{"compound": "fluorite-type cobalt disilicide", "system": "+1% uniaxial strain along [110]", "method": "PBEsol", "volume [Å³/atom]": 12.5, "experiment": "unstrained CoSi2 (Fm-3m): volume 12.87 Å³/atom (diffraction)"}